AuTe2I (Pmma): theory against experiment

Debye temperature: expt.: 140 K (calorimetric, heat capacity from 0.7 to 100 K) | calculated: r2SCAN+rVV10 148 K
Volume: expt.: 30.24 Å³/atom (diffraction) | calculated: PET-OMAD-S (machine-learned potential) 29.89 Å³/atom; r2SCAN+D3 31.01 Å³/atom; SCAN 31.19 Å³/atom; PBE+D3(BJ) 30.82 Å³/atom; PBEsol 29.87 Å³/atom; r2SCAN+D4 31.27 Å³/atom; SevenNet-l3i5 (machine-learned potential) 32.58 Å³/atom; PET-OMat-S (machine-learned potential) 32.24 Å³/atom; LAK 34.44 Å³/atom; PBE 32.35 Å³/atom; WC 30.16 Å³/atom; r2SCAN 31.92 Å³/atom; PBE+D3 31.18 Å³/atom; optB88-vdW 31.34 Å³/atom